crystal & space group & case & lab value & method & remark & result \\
\hline
C$_3$SiTiV & P3m1 & - & - & AM05 & - & volume 11.4 Å³ per atom \\
BaGa$_2$GeZn & I$\bar{4}$m2 & - & - & DFT-HSE06 & - & calculated band gap 0.00 eV \\
Cu$_2$Hg$_2$In$_2$S$_3$Te$_3$ & P1 & - & - & DFT-PBEsol & - & volume 26.5 Å³ per atom \\
antiperovskite Fe$_3$NPt & - & - & - & DFT-PBEsol & - & density of states within about 0.2 eV of the Fermi level 0.851 states/eV per atom; spin polarisation near the Fermi level -58.09 %; largest spin moment on one atom 2.352 μB \\
post-perovskite GeMgO$_3$ & Cmcm & (100) plane strained biaxially by -0.5% & unstrained GeMgO3 (C2/c): volume = 10.88 Å³/atom (293 K, diffraction) & DFT-PBEsol & - & volume 9.1 Å³ per atom \\
BC$_3$Nb$_3$Ta & Cm & - & - & DFT-r2SCAN & - & formation energy -0.23 eV per atom \\
Al$_4$Ir$_2$Rh & R$\bar{3}$m & constrained to the RhCo$_2$Al$_4$ lattice & - & DFT-PBEsol & - & density of states within about 0.2 eV of the Fermi level 0.380 states/eV per atom \\
In4PAs2Sb & I-4 & - & - & PET-OMAD-S (machine-learned potential) & - & bulk modulus 53 GPa \\
C$_5$Mo$_2$TiW$_2$ & P3m1 & - & - & OFR2 & - & density of states within about 0.2 eV of the Fermi level 0.341 states/eV per atom; spin polarisation near the Fermi level 23.85 %; largest spin moment on one atom 0.434 μB \\
BaGe$_2$PdSi & I4mm & - & - & DFT-PBEsol & - & bulk modulus 84 GPa \\
MnGaGe & P4/nmm & -0.8% uniaxial strain along [100] & - & DFT-PBEsol & without LO-TO splitting & highest zone-center phonon frequency 279 cm⁻¹ \\
BeHg2ZnTe4 & R3m & - & - & DFT-r2SCAN & - & mean electron effective mass 0.05 electron masses \\
cubic KO$_3$Ta & - & Pm-3m starting model & smallest direct gap = 4.35 eV (single crystal, spectroscopic ellipsometry) & DSH & - & calculated smallest direct gap 5.074 eV \\
O$_6$PbTa$_2$ & C2/m & - & - & DFT-PBEsol & - & volume 14.7 Å³ per atom \\
BiF$_4$Se$_4$Y$_3$ & P3m1 & - & - & rVV10 & - & hole mass (harmonic mean over directions) 0.631 m_e; shear modulus (Hill average) 33.62 GPa; Young's modulus (Hill average) 87.14 GPa; elastic constant C11 145.5 GPa; elastic constant C12 79.33 GPa; elastic constant C13 35.27 GPa \\
Ga2SiSe & I-42d & -1% biaxial strain in the (100) plane & - & r2SCAN0 & - & calculated band gap 2.55 eV \\